DFT results

- TaTeSe, sheet: DFT-LDA lowest optical phonon at the zone centre (negative if imaginary) 110.0 cm⁻¹
- CuRu3 (#166): SevenNet-l3i5 (machine-learned potential) lowest optical phonon at the zone centre (negative if imaginary) 80.49 cm⁻¹
- 4H-SiC, at a pressure of 3 GPa: DFT (PBEsol) lowest optical phonon at the zone centre (negative if imaginary) 188.4 cm⁻¹, mean electronic relative permittivity 7.148 [experiment: SiC (4-layer polytype, P63mc) at ambient pressure: electronic permittivity 6.78 (along c, fit to measured refractive indices)]
- Nb3Si4As2 (#21): PET-OMat-S (machine-learned potential) lowest optical phonon at the zone centre (negative if imaginary) 119.2 cm⁻¹
- fluorite-type CoSi2 (#225), -0.8% (001) biaxial strain: PET-MAD-S 1.6 (machine-learned potential) lowest optical phonon at the zone centre (negative if imaginary) 293.2 cm⁻¹
- gray As (#166): r²SCAN+rVV10 lowest optical phonon at the zone centre (negative if imaginary) 195.2 cm⁻¹
- K2Li2Ta3NbO12 (R3): SevenNet-0 (machine-learned potential) lowest optical phonon at the zone centre (negative if imaginary) 27.31 cm⁻¹
- ZnSe (P6222): DFT (PBEsol) (remark: doubtful) lowest optical phonon at the zone centre (negative if imaginary) 57.56 cm⁻¹, mean electronic relative permittivity 10.40 [experiment: ZnSe (F-43m): electronic permittivity 6]